Q: What does HSE06 hybrid DFT give for the (100) surface of YRhNiB2C [I-4m2] (7.2 Å film) (remark: doubtful: it includes the strain energy of another functional's geometry)?
A: The specific surface energy is 2.30 J/m².

Q: What does MACE-MPA-0 (machine-learned potential) give for Ta₂TiHfSe₈ [No. 2] (remark: doubtful: it includes the strain energy of another functional's geometry)?
A: The ΔH_mix relative to TiTaSe₄ (C2/m) and HfTaSe₄ (C2/m) is -0.364 meV/atom.

Q: What does r2SCAN meta-GGA give for Ge at the As position (Ge_As) (site 1 of 2) in Sc₆P₂As₃Sb [No. 2] (1/9 substitution)?
A: The density of electronic states g(E) within roughly 0.4 eV on either side of the Fermi level is 0.159 states/eV per atom.

Task: estimate the PBEsol+SOC result for a (110)-oriented surface of PtCo₂Fe [No. 99] (3.7-Å-thick slab).
Answer: specific surface energy 2.57 J/m²

Q: What does HSE06 hybrid DFT give for Zn₃Be₃SeTe₅ [No. 156]?
A: The calculated widest gap in the density of states around E_F is 1.938 eV and the calculated HOMO-LUMO gap is 1.938 eV.

Task: estimate the HISS result for a (111)-oriented surface of L12 Pd₃Mn [No. 221] (6.7-Å-thick slab).
Answer: WF 4.81 eV

Task: estimate the r2SCAN meta-GGA result for NiBaO₂ [No. 63].
Answer: a 5.710 Å, unit-cell parameter b 9.250 Å and lattice parameter c 4.750 Å
In the lab, it shows a = 5.735, b = 9.19, c = 4.755 Å (diffraction, on the paper's own axes).

Task: estimate the SevenNet-l3i5+D3(BJ) (machine-learned potential) result for SnMgSi₂O₆ [No. 146].
Answer: formation enthalpy -2.36 eV atom⁻¹

Task: estimate the r2SCAN meta-GGA result for Ag₄GeSb₃Te₈ [No. 166].
Answer: a 8.562 Å and lattice parameter c 20.85 Å

Q: What does r2SCAN+rVV10 give for Au substituting for Ga in chalcopyrite CuGaS2 [I-42d] (1 in 8) (remark: doubtful: the moment doesn't fit the electron count, so bands are partly filled on this k-mesh)?
A: The net spin magnetic moment per cell is 0.593 μB and the largest local magnetic moment (spin contribution) is 0.046 μB.

Q: What does HSE06+D3(BJ) give for VHfS₄ [No. 164]?
A: The density of electronic states g(E) within roughly 0.4 eV on either side of the Fermi level is 0.058 states/eV per atom, the spin polarisation near the Fermi level is 64.93 % and the largest local magnetic moment (spin contribution) is 1.166 μB.

Task: estimate the HSE06 hybrid DFT result for CdHg4ZnS6 [Cm].
Answer: formation enthalpy -0.45 eV atom⁻¹